Computed values

Formula  Space group  Case  experiment  Theory  Remark  Result
hexagonal W3Te4  P63/m  on the lattice of Nb3Te4  -  PBEsol  -  density of states within about 0.4 eV of the Fermi level 0.706 states/eV per atom
rhombohedral CdGaAsSe  R3m  -  -  HSE06  -  calculated band gap 0.98 eV
orthorhombic Ag2Sc4BiAsSe4  C222  -  -  PBEsol  doubtful  hole mass (harmonic mean over directions) 3.815 m_e
trigonal CsPbAlCl6  P312  -  -  TASK  -  calculated band gap 5.73 eV
cubic Cs2RbIrCl6  Fm-3m  -  -  r2SCAN  -  lowest optical phonon at the zone centre (negative if imaginary) 20.18 cm⁻¹
cubic trilithium antimonide (Li3Sb)  Fm-3m  -  volume 17.64 Å³/atom (diffraction)  PBEsol  -  volume 17.1 Å³ per atom
VGe2  Fddd  -  -  HSE06  -  calculated band gap 0.00 eV
tetragonal Mo2Si  I4/mmm  -  -  TPSS  -  density of states within about 0.2 eV of the Fermi level 0.636 states/eV per atom; mean Fermi velocity 4.163 10⁵ m/s